GGA-PBEsol predicts that MoSiC2 in P3m1 (-1.5% uniaxial strain along [0001]) (remark: without LO-TO splitting) has a top zone-centre optical mode of 783 1/cm.
GGA-PBEsol gives tetragonal tungsten silicide WSi$_{2}$ in P4/mmm (remark: without LO-TO splitting) a top zone-centre optical mode of 481 1/cm. In experiments on WSi2 (I4/mmm), the highest zone-centre phonon is 450 cm⁻¹ (film, Raman scattering).